DFT results

| crystal | symmetry | system | theory | remark | result | lab value |
|---|---|---|---|---|---|---|
| thallium metavanadate | Pbcm, orthorhombic | - | HSEsol | - | theoretical widest gap near the Fermi level 3.926 eV; theoretical gap between filled and empty levels 3.926 eV | - |
| In3GaN4 | P63mc | - | HSE06@PBE | - | theoretical widest gap near the Fermi level 1.244 eV; theoretical gap between filled and empty levels 1.244 eV | - |
| B4N3P | Cm, monoclinic | - | HSE06@PBE | - | theoretical widest gap near the Fermi level 1.697 eV; theoretical gap between filled and empty levels 1.697 eV | - |
| GaAl4P5 | I-4 | - | LDA | - | theoretical widest gap near the Fermi level 1.558 eV; theoretical gap between filled and empty levels 1.558 eV | - |
| Y2CoAgSb2 | R3m | Pt substituting for Ag, 25% Pt | PBE | - | theoretical widest gap near the Fermi level 0.501 eV; theoretical gap between filled and empty levels 0.000 eV | - |
| CsRbO6Cl2 | R3m | I substituting for Cl (site 2 of 2), 1 in 6 | HSE06@PBE | - | theoretical widest gap near the Fermi level 5.861 eV; theoretical gap between filled and empty levels 5.861 eV | - |
| MgCdTe2 | R3m, rhombohedral | biaxial ε_∥ = -2% in (0001) ∥ {111}_cubic | PBEsol | - | theoretical widest gap near the Fermi level 1.277 eV; theoretical gap between filled and empty levels 1.277 eV | - |
| SiC | P3m1 | - | HSEsol | - | theoretical widest gap near the Fermi level 2.606 eV; theoretical gap between filled and empty levels 2.606 eV | SiC (phase not stated): band gap = 3.2 eV |
| SiGe | C2/m, monoclinic | - | HSE06@PBE | - | theoretical widest gap near the Fermi level 0.999 eV; theoretical gap between filled and empty levels 0.999 eV | Si0.5Ge0.5 (alloy, amorphous): optical gap = 1.43 eV (film, hydrogenated a-Si,Ge:H, about 50 at.% Ge, magnetron sputtered, Tauc plot) |
| InAlSe2 | Cm, monoclinic | - | HSE06@PBE | - | theoretical widest gap near the Fermi level 1.837 eV; theoretical gap between filled and empty levels 1.837 eV | - |
| TiSiC2 | P1 | - | PBE | - | theoretical widest gap near the Fermi level 0.650 eV; theoretical gap between filled and empty levels 0.650 eV | - |
| Sr2SbCl | P3m1, trigonal | neutral Sr vacancy defect (Vac_Sr) (6-fold site), supercell size: 36 atoms | HSE06 | - | theoretical widest gap near the Fermi level 1.271 eV; theoretical gap between filled and empty levels 0.562 eV; net spin moment of the cell 2 μB; largest spin moment on one atom 0.227 μB | - |
| SrCaSi | Pnma, orthorhombic | neutral Si vacancy defect (Vac_Si), supercell size: 24 atoms | PBE | - | theoretical widest gap near the Fermi level 0.363 eV; theoretical gap between filled and empty levels 0.056 eV | - |
| diamond cubic Si | Fd-3m | C substituting for Si, 1 in 54 | HSE06@PBE | - | theoretical widest gap near the Fermi level 1.047 eV; theoretical gap between filled and empty levels 1.047 eV | undoped Si (diamond cubic, Fd-3m): band gap = 1.12 eV (300 K, absorptance spectroscopy with Tauc analysis) |
| Cd2STe | R3m, rhombohedral | neutral Cd vacancy defect (Vac_Cd) (next to 1 S and 3 Te), supercell size: 28 atoms | HSE06 | - | theoretical widest gap near the Fermi level 0.499 eV; theoretical gap between filled and empty levels 0.445 eV; largest spin moment on one atom 0.282 μB | - |
| WMo3S8 | Pmm2 | neutral S interstitial, 24-atom cell | optB88-vdW | doubtful: the cells may differ in a second way, such as a distortion that only some of them made, so their differences needn't come from the stated change | theoretical widest gap near the Fermi level 0.483 eV; theoretical gap between filled and empty levels 0.483 eV | - |